{"formula": "CGeSiSn(11-20)", "sg": "R3m", "case": "7.5 Å thick", "xc": "PBE", "surface energy [J m⁻²]": 1.08}
{"formula": "ordered AlSe0.5S0.5", "sg": "P-6m2", "case": "Sn incorporated on the Al sublattice (Sn_Al) (next to 1 Al and 3 S), 1/16 substitution", "xc": "PBE+D3(BJ)", "remark": "doubtful", "total magnetic moment per cell [μ_B]": 0.111, "maximum atom-resolved spin moment [μ_B]": 0.009}
{"formula": "L12 FePt3", "sg": "Pm-3m", "xc": "EAM (force field)", "volume per atom [Å3/atom]": 13.9, "measured": "volume = 14.42 Å³/atom (diffraction)"}
{"formula": "LaO7ScSi2", "sg": "C2", "case": "neutral interstitial La (La_i), 33 atoms/cell", "xc": "r2SCAN", "greatest distance moved by any host atom [Å]": 1.768}
{"formula": "AlIn3P4", "sg": "P-43m", "case": "neutral Al-on-P antisite, 32-atom cell, from the pure elements", "xc": "PBEsol", "remark": "doubtful: it includes the strain energy of another functional's geometry", "energy of formation [eV]": 3.03}
{"formula": "IrO4Ti", "sg": "Cmmm", "case": "neutral vacancy on the O sublattice (V_O) (next to 1 Ir and 2 Ti), 24-atom supercell, referenced to the pure elements", "xc": "r2SCAN", "energy of formation [eV]": 3.83}
{"formula": "Fe2IrNi", "sg": "P4/mmm", "xc": "PBEsol", "volume per atom [Å3/atom]": 12.0}
{"formula": "MoSSe", "case": "two-dimensional crystal", "xc": "PBE", "calculated largest energy gap near the Fermi level [eV]": 1.703, "calculated occupied-unoccupied gap [eV]": 1.703}
{"formula": "MgO3Sn", "case": "(0001)-oriented film, ~10 Å thick, outermost Mg replaced by Ca", "xc": "revPBE+D3", "electron affinity χ [eV]": 0.97}
{"formula": "GaSe", "case": "neutral vacancy on the Se sublattice (V_Se) in a sheet, 36 atoms/cell", "xc": "PBEsol", "electron affinity χ [eV]": 4.64}
{"formula": "Ba2O6PbSn(100)", "sg": "I4/m", "case": "8.9 Å thick", "xc": "rVV10", "calculated direct gap Eg,dir [eV]": 0.584}
{"formula": "CdMg2O4Zn(11-20)", "sg": "P3m1", "case": "5.1 Å thick", "xc": "PBEsol+D3", "remark": "doubtful: it includes the strain energy of another functional's geometry", "surface energy [J m⁻²]": 1.46}
{"formula": "PtCu3", "sg": "P2/m", "case": "(100) surface, 12.6 Å film", "xc": "LDA", "density of electronic states g(E) within roughly 0.2 eV on either side of the Fermi level [states/eV per atom]": 0.445}
{"formula": "ordered Ge0.25Si0.75O2", "sg": "Cmmm", "case": "neutral vacancy on the O sublattice (V_O) (site 3 of 3), 48 atoms/cell", "xc": "HSE06", "calculated largest energy gap near the Fermi level [eV]": 3.923, "calculated occupied-unoccupied gap [eV]": 3.923}
{"formula": "NV", "sg": "P6_3/mmc", "case": "Mn incorporated on the vanadium sublattice (Mn_V), 1/18 substitution", "xc": "PBE", "remark": "doubtful", "density of electronic states g(E) within roughly 0.4 eV on either side of the Fermi level [states/eV per atom]": 0.507}
{"formula": "WMoS2Te2", "sg": "Cm", "case": "sheet, 1 layer", "xc": "HSE06@PBE", "calculated electronic band gap [eV]": 1.71}